When CrCl3 in C2/m is calculated with PBEsol+DMFT at 600 K, the magnetic ions' share of the states at the poorer edge of that gap is 69 %.
When TlAlAs2O6 in R3 is calculated with r2SCAN+rVV10, the bulk modulus is 41 GPa.
We ran r2SCAN+rVV10 on B3 Dy1 O6 in No. 5 (remark: 4f moments left out) and found that its net magnetic moment is 0.00 μB per atom.
When Li2CdPb in Fm-3m is calculated with r²SCAN, the volume is 19.6 Å³ per atom. In experiments on it, the volume is 18.71 Å³/atom (diffraction).
We ran PBE on Au1 Rb1 Te1 in No. 51 and found that its calculated least direct gap is 1.09 eV.
When BaAl2 in P6/mmm is calculated with r²SCAN, the shear modulus is 26 GPa and the Young's modulus is 65 GPa.
When Br1 Cl2 Fe1 in No. 58 is calculated with r2SCAN+U+rVV10, the largest atomic moment is 3.98 μB, the magnetisation is 0.00 T and the lead of parallel spins over the best other order is -84 meV per magnetic atom.
When CsNaRe2O8 in P-3m1 is calculated with HSE06, the calculated band gap is 6.03 eV.
We ran r²SCAN on Co4 Mn1 Ni1 in No. 174 and found that its formation energy is 0.07 eV per atom.
We ran PBE on Al2 Na2 O7 Sb2 in No. 147 and found that its net magnetic moment is 0.00 μB per atom.
When Ca1 Sn1 Sr1 in No. 62 is calculated with r²SCAN, the net magnetic moment is 0.00 μB per atom.
We ran PBE on ErFe2Si2 in I4/mmm (remark: 4f moments left out) and found that its net magnetic moment is 0.00 μB per atom.
We ran r²SCAN on Eu1 N1 O2 Ta1 in No. 123 and found that its bulk modulus is 218 GPa.
When Mo1 Pt2 Re1 in No. 25 is calculated with r²SCAN, the density is 18.68 g/cm³, the energy above competing phases is 114 meV/atom, the cohesive energy is 6.36 eV/atom and the states at Fermi level is 0.64 per eV per atom.
When Au3 Ca1 Ge1 in No. 129 is calculated with r²SCAN, the volume is 20.9 Å³ per atom.
We ran r2SCAN+U+rVV10 on Fe1 O4 S1 in No. 62 and found that its volume is 11.7 Å³ per atom. In experiments on it, the volume is 11.81 Å³/atom (293 K, diffraction).